Simulation summary

Al₂B₂N₃As (space group P3m1, trigonal), cell parameters taken from Ga₂B₂N₃As / HSE / electronic density of states near the Fermi level (within about 0.2 eV) 0.096 states/eV per atom
MoNiF₆ (space group R3̄, rhombohedral), +1.2% [0001] uniaxial strain / HSE / lattice parameter a 5.179 Å / lattice constant c 14.06 Å / density ρ 4.096 g/cm^3 / average distance from each atom to its closest neighbor 1.959 Å / shortest center-to-vertex distance in the Mo coordination polyhedron 1.952 Å / longest Mo–X distance (X = first-shell neighbor) 1.952 Å
In₂ScKBr₆ (space group R3, rhombohedral) / HSE / computed band gap 3.28 eV
Ta3Mo5 (space group Imm2), at 4 GPa / MACE-MPA-0 (machine-learned potential) / volume per atom 16.3 Å³ per atom
Al₄Ga₂P₃Sb₃ (space group P4̄m2, tetragonal), (001)-plane biaxial strain: -1.2% / MACE-MPA-0 (machine-learned potential) / E(ε) − E(0) 2.055 meV per atom / average in-plane normal stress (+ tensile, − compressive) -1.111 GPa
PdCu (space group R-3m) / SCAN / electronic density of states near the Fermi level (within about 0.2 eV) 0.446 states/eV per atom / avg. Fermi velocity v_F 6.614 10⁵ m/s / relative energy E_rel vs. the CsCl-type polymorph 33.46 meV per atom
C₁₀H₅ClO₃ (space group P1̄, triclinic) / r2SCAN+D3(BJ)-ATM / volume per atom 10.8 Å³ per atom; vs measured: volume 10.99 Å³/atom (100 K, diffraction)
Hf2RhHg3 (space group P4mm) / OFR2 / volume per atom 19.5 Å³ per atom
RhCo3Ni2Cu6 (space group I4/mmm) / mBEEF (remark: doubtful: it includes the strain energy of another functional's geometry) / ΔH_f 0.10 eV per atom
Sc₂LaMg₃ (space group P4/mmm, tetragonal) / HSE / volume per atom 25.9 Å³ per atom
orthorhombic CsPbBr3 (space group Pnma), -0.8% uniaxial strain along [010] / r²SCAN / lattice parameter a 9.893 Å / b lattice parameter 4.573 Å / lattice constant c 16.97 Å / density ρ 5.017 g/cm^3 / average distance from each atom to its closest neighbor 3.114 Å / shortest center-to-vertex distance in the Br coordination polyhedron 2.868 Å; vs measured: CsPbBr3 (perovskite, Pnma): a = 5.874 Å (on the paper's own axes); unstrained CsPbBr3 (orthorhombic, Pnma): density 4.87 g/cm³ (300 K)
Ba2Bi2O5 (space group P21/c), -0.75% uniaxial strain along [010] / LDA / effective mass of electrons 0.59 m0
CdCu₇ (space group Fm3̄m, cubic), +1.5% [001] uniaxial strain / GFN1-xTB (tight binding) / E(ε) − E(0) -0.147 meV per atom / uniaxial stress (tension positive) -0.025 GPa
SnHfSe₄ (space group P3̄m1, trigonal), (0001)-plane biaxial strain: +1% / r2SCAN+rVV10 / E(ε) − E(0) 2.262 meV per atom / average in-plane normal stress (+ tensile, − compressive) 1.387 GPa
CuTiB (space group P3̄m1, trigonal), (0001)-plane biaxial strain: -3% / r²SCAN / lattice strain perpendicular to the (0001) planes 2.797 %
Cu₂Ag₂Ir₃ (space group I4mm, tetragonal) / optB88-vdW / ΔH_f 0.19 eV per atom